## GeSi2 [P-3m1, trigonal], [1-100] axis strained uniaxially by -1.2%
Tersoff (force field) results
atomic volume: 21 A^3/atom

## FeGeSSe [Pmc21, orthorhombic]
revPBE results
remark: not the ground state
net magnetic moment μ: 0.9 μB/atom

## 2H-tungsten diselenide, biaxially strained by -0.75% in the (0001) plane
PBE+D3(BJ) results
atomic volume: 20 A^3/atom
experiment: unstrained WSe2 (P63/mmc): volume = 20.15 Å³/atom (diffraction)

## Fe3Sb [Pm-3m, cubic]
PBE results
incompressibility: 119 GPa

## ordered Hf0.8Zr0.2Se1.8Te0.2 [P3m1, trigonal]
r²SCAN+rVV10 results
computed energy band gap: 0.0 eV

## tetragonal barium titanate, lattice parameters set to PbTiO3 values
GW (G0W0 from PBE) results
computed energy band gap: 3.6 eV
experiment: unstrained BaTiO3 (P4mm): band gap = 3.1 eV (powder, diffuse reflectance)

## C54 titanium digermanide [Fddd, orthorhombic]
r2SCAN results
maximum distance from Ge to its first-shell neighbors: 2.911 Å

## ordered Mg1.5Zn1.5As2 [P-42m, tetragonal]
r2SCAN results
hole effective mass m_h* harmonically averaged over directions: 0.189 m₀